Computed values

crystal & symmetry & case & experiment & theory & remark & calculated band gap [eV] \\
\hline
C17H15NO4 & P1 & at 1.5 GPa & - & PBEsol+D3(BJ) & - & 2.30 \\
GaAlPSb & P3m1 & +2.25% shear strain between [0001] and [11-20] & - & r2SCAN & - & 0.00 \\
La$_{4}$PSe$_{3}$ & I4/mmm, tetragonal & (001) plane strained biaxially by +2.25%, remaining dimensions unchanged & - & HSE06 & - & 0.00 \\
Ta2SiC & P63/mmc & on the lattice of Zr2SiC & - & r2SCAN & - & 0.00 \\
ordered PtS$_{0.6}$Se$_{1.2}$Te$_{0.2}$ & P3m1, trigonal & - & - & HSE06+D3(BJ) & - & 0.00 \\
LiF$_{2}$H & R$\bar{3}$m, rhombohedral & - & - & HSEsol & - & 10.42 \\
MgCdHg2Te4 & Pmm2 & - & - & PBEsol & - & 0.24 \\
C$_{10}$H$_{8}$Br$_{2}$Cl$_{2}$N$_{2}$Pd & P$\bar{1}$, triclinic & - & - & sX-LDA & - & 3.79 \\
Ca4N2Se & Cmcm & at 15 GPa & - & vdW-DF2 & - & 0.97 \\
Cd$_{2}$CoMn & P4/mmm, tetragonal & - & - & HSE06 & - & 0.00 \\
Dy$_{2}$O$_{3}$ & P$\bar{3}$m1, trigonal & lattice fixed to that of Pm$_{2}$O$_{3}$ & unstrained Dy2O3 (Ia-3): band gap 4.8 eV & HSE06 & doubtful & 5.00 \\
SnLa$_{2}$I$_{2}$ & R$\bar{3}$m, rhombohedral & - & - & LDA+SOC & doubtful: the gap is so narrow that the bands may be crossed or inverted & 0.10 \\
Fe$_{2}$VC & Pna2$_{1}$, orthorhombic & - & - & PBEsol+DMFT & - & 0.00 \\
ZrSrO$_{3}$ & R3c, rhombohedral & lattice fixed to that of SrTiO$_{3}$ & - & PBEsol & - & 4.17 \\
CoZnTe$_{2}$ & P$\bar{4}$m2, tetragonal & - & - & LDA & doubtful: it relaxed to a cell whose proportions differ from the given one's by over 8% & 0.00 \\
GaCe & Cmcm, orthorhombic & - & - & LDA & - & 0.00 \\
Mn$_{6}$CN$_{2}$ & P$\bar{3}$1m, trigonal & at 5 GPa & - & PBEsol+DMFT & - & 0.00 \\
B2 MnNi & Pm$\bar{3}$m, cubic & -2% strain applied along the [001] axis & unstrained MnNi (L1_0, P4/mmm): band gap 0 eV (a metal, no gap) & HSE06 & - & 0.00 \\
C$_{7}$H$_{8}$N$_{4}$Te & P2$_{1}$, monoclinic & - & - & DSH & - & 3.37 \\
C$_{10}$H$_{10}$I$_{2}$CdN$_{6}$O$_{2}$ & P$\bar{1}$, triclinic & - & - & vdW-DF2 & - & 1.52 \\
MgNa$_{4}$Si$_{2}$Se$_{6}$ & C2, monoclinic & -3% axial strain along [100] at fixed cross-section & unstrained MgNa4Si2Se6 (C2): band gap 2.85 eV (UV-vis-NIR diffuse reflectance) & optB88-vdW & - & 2.94 \\
Ti$_{2}$WZr$_{2}$C$_{5}$ & R3m, rhombohedral & +2% strain applied along the [0001] axis & - & AM05 & - & 0.00 \\
Nb$_{2}$TiSi$_{2}$ & P4/mbm, tetragonal & (001) plane strained biaxially by -1.5% & - & SCAN+rVV10 & - & 0.00 \\
Cr3Ge & Pm-3n & -0.5% uniaxial strain along [111] & unstrained Cr3Ge (A15, Pm-3n): band gap 0 eV (a metal, no gap) & AM05 & - & 0.00 \\
Cd3Zn4Te7 & Cm & - & - & HSE06 & - & 1.81 \\
C$_{12}$H$_{6}$N$_{2}$O$_{2}$S$_{2}$ & P2$_{1}$/c, monoclinic & at 4 GPa & - & HSE06+D3(BJ) & - & 1.42 \\
Ir2Pt7 & P-31m & - & - & rMS-RPBEl & - & 0.00 \\
VSiC2 & P3m1 & +0.5% uniaxial strain along [11-20] & - & HSE06 & - & 0.00 \\
Mn$_{2}$HfCa$_{3}$O$_{9}$ & P$\bar{3}$m1, trigonal & lattice fixed to that of Sr$_{3}$HfMn$_{2}$O$_{9}$ & - & r2SCAN & - & 2.02 \\
C$_{6}$Br$_{6}$ & P2$_{1}$/c, monoclinic & - & - & GW (G0W0 from r2SCAN) & - & 4.84 \\
ordered ZnS$_{0.25}$Se$_{0.5}$Te$_{0.25}$ & Pmm2, orthorhombic & - & - & LDA & - & 0.98 \\
CdRbSbCl$_{6}$ & P312, trigonal & (0001) plane strained biaxially by +1.2% & - & ωB97X & - & 8.70 \\